Computed values

orthorhombic Pb3HfTi2O9 (space group Cmmm) by GGA-PBE -> energy of formation -2.35 eV/atom
tetragonal Y2InPb5 (space group I4/mmm) by MACE-MPA-0 (machine-learned potential) (remark: without LO-TO splitting) -> top optical phonon 117 cm-1
trigonal CdMn3Te4 (space group P-3m1), +1% [11-20] uniaxial strain by SevenNet-0 (machine-learned potential) (remark: not the ground state) -> energy relative to the unstrained cell 0.270 meV/atom, uniaxial stress, positive in tension 0.358 GPa
BaSr2Ti2SnO9 (space group P3m1), +2% biaxial strain in the (11-20) plane by GGA-PBE -> strain normal to the (11-20) plane -1.102 %
trigonal ordered ZnSe0.5S0.5 (space group P3m1) by GGA-PBE -> energy of formation -0.74 eV/atom
triclinic SrMn2Si2O8 (space group P1) by PBE+U -> lattice constant a 5.088 Å, lattice constant b 5.138 Å, lattice constant c 7.926 Å
Heusler Rh2CuSn, +2.4% (001) biaxial strain by r²SCAN -> volume 14.9 Å³/atom; vs measured: unstrained Rh2CuSn (Fm-3m): volume 14.51 Å³/atom (diffraction)
orthorhombic Ta2O5 (tantalum pentoxide) (space group Cmmm), -1.5% biaxial strain parallel to (010), zero out-of-plane strain by GGA-PBEsol (remark: doubtful) -> mean electron mass 0.38 m_e
tetragonal NaGdO2 (space group I41/amd) by PBEsol+U -> volume 14.1 Å³/atom; vs measured: volume 14.28 Å³/atom (diffraction)
β-magnesium chloride by r2SCAN+D3(BJ) -> lattice constant a 3.620 Å, density 2.390 g/cm³, mean distance to the nearest neighbour 2.497 Å, shortest distance from Cl to its first shell of neighbours 2.497 Å, longest distance from Cl to its first shell of neighbours 2.497 Å; vs measured: a = 3.641, c = 5.927 Å (diffraction); MgCl2 (chloromagnesite, R-3m): density 2.325 g/cm³
GeSe, sheet, +3% biaxial strain in its plane by PET-OMat-S (machine-learned potential) (remark: without LO-TO splitting) -> top optical phonon 237 cm-1
zinc blende aluminum phosphide (space group F-43m), constrained to the GaP lattice by GGA-PBEsol -> mean electronic relative permittivity 8.310, long-wavelength refractive index (mean over directions) 2.883, birefringence (extraordinary less ordinary index) 0.000; vs measured: unstrained AlP (F-43m): refractive index 3.03 (near the band-gap wavelength); unstrained AlP (sphalerite, F-43m): electronic permittivity 7.5 (derived from refractive index measurements)